Computed values

crystal; space group; case; method; result; lab value
IrSi; P213; -; r²SCAN; "G_VRH 94.78 GPa; modulus of elasticity (Hill average) 254.6 GPa; elastic constant C11 390.0 GPa; elastic constant C12 210.2 GPa; elastic constant C44 98.18 GPa; VRH Poisson's ratio 0.343"; -
InBNP; R3m; -; PET-MAD-S 1.6 (machine-learned potential); "G_VRH 59.76 GPa; modulus of elasticity (Hill average) 156.3 GPa; elastic constant C11 245.4 GPa; elastic constant C12 73.96 GPa; elastic constant C13 64.13 GPa; elastic constant C33 335.9 GPa"; -
zinc-blende InP; F-43m; -; r²SCAN; "G_VRH 34.61 GPa; modulus of elasticity (Hill average) 88.89 GPa; elastic constant C11 98.51 GPa; elastic constant C12 53.74 GPa; elastic constant C44 46.35 GPa"; shear modulus 33 GPa, Young's modulus 95 GPa (polycrystal), C11 102.2 GPa (single crystal, 298 K), C12 57.6 GPa (single crystal, 298 K), C44 46 GPa
Cd2Zn6S7Se; Cm; -; Stillinger-Weber (force field); "G_VRH 33.39 GPa; modulus of elasticity (Hill average) 87.58 GPa; VRH Poisson's ratio 0.311; longitudinal wave velocity of the polycrystalline aggregate 5.231 km s⁻¹; aggregate shear-wave velocity VS 2.738 km s⁻¹; Debye temperature from elastic wave velocities 328.2 K"; -
Ga7P4As3; R3m; -; GFN1-xTB (tight binding); "G_VRH 35.13 GPa; modulus of elasticity (Hill average) 88.97 GPa; elastic constant C11 116.2 GPa; elastic constant C12 40.88 GPa; elastic constant C13 33.41 GPa; elastic constant C33 123.5 GPa"; -
FeCoNi; I4mm; -; MEAM (force field); "G_VRH 70.22 GPa; modulus of elasticity (Hill average) 187.9 GPa; elastic constant C11 345.6 GPa; elastic constant C12 85.07 GPa; elastic constant C13 148.2 GPa; elastic constant C33 284.9 GPa"; FeCoNi (alloy, Fm-3m): shear modulus 65 GPa (isotropic average from single-crystal sound velocities), Young's modulus 174 GPa (isotropic average from single-crystal sound velocities)
TaSiC2; P3m1; -; SevenNet-l3i5 (machine-learned potential); "G_VRH 69.47 GPa; modulus of elasticity (Hill average) 187.1 GPa; elastic constant C11 308.3 GPa; elastic constant C12 131.4 GPa; elastic constant C13 152.6 GPa; elastic constant C33 345.0 GPa"; -
DyLaNi2C4; Amm2; -; SevenNet-l3i5 (machine-learned potential); "G_VRH 58.83 GPa; modulus of elasticity (Hill average) 155.7 GPa"; -
Zr5C2P3; R-3m; -; MACE-MPA-0 (machine-learned potential); "G_VRH 106.9 GPa; modulus of elasticity (Hill average) 263.3 GPa; elastic constant C11 298.4 GPa; elastic constant C12 84.80 GPa; elastic constant C13 111.3 GPa; elastic constant C33 260.0 GPa"; -
MnCuAl4; I422; -; SevenNet-0 (machine-learned potential); "G_VRH 21.15 GPa; modulus of elasticity (Hill average) 58.52 GPa; elastic constant C11 108.2 GPa; elastic constant C12 81.41 GPa; elastic constant C13 66.12 GPa; elastic constant C33 111.3 GPa"; -
Hf8C5; R-3m; -; PET-MAD-S 1.6 (machine-learned potential); "G_VRH 118.9 GPa; modulus of elasticity (Hill average) 277.8 GPa; elastic constant C11 322.3 GPa; elastic constant C12 57.01 GPa; elastic constant C13 50.15 GPa; elastic constant C33 296.1 GPa"; -
wurtzite GaAs; P63mc; -; r²SCAN; "G_VRH 46.40 GPa; modulus of elasticity (Hill average) 115.1 GPa; total energy per atom referenced to the zinc-blende (B3) structure 12.17 meV/atom"; GaAs (F-43m): shear modulus 48.7 GPa, Young's modulus 119 GPa (single crystal)
Ga4Se3S; P-6m2; -; PET-MAD-S 1.6+D3(BJ) (machine-learned potential); "G_VRH 21.02 GPa; modulus of elasticity (Hill average) 52.72 GPa; elastic constant C11 105.1 GPa; elastic constant C12 29.16 GPa; elastic constant C13 11.03 GPa; elastic constant C33 44.25 GPa"; -
TiTaMoAl; F-43m; -; PET-OMat-S (machine-learned potential); "G_VRH 40.39 GPa; modulus of elasticity (Hill average) 112.0 GPa; elastic constant C11 190.4 GPa; elastic constant C12 152.4 GPa; elastic constant C44 66.50 GPa; VRH Poisson's ratio 0.387"; -
SiGe; Cm; -; GGA-PBEsol; "G_VRH 56.62 GPa; modulus of elasticity (Hill average) 137.9 GPa"; -
Ruddlesden-Popper Sr2SnO4; I4/mmm; at 4 GPa; rigid-ion Morse (force field); "G_VRH 61.15 GPa; modulus of elasticity (Hill average) 158.8 GPa; elastic constant C11 250.7 GPa; elastic constant C12 68.37 GPa; elastic constant C13 77.37 GPa; elastic constant C33 232.0 GPa"; -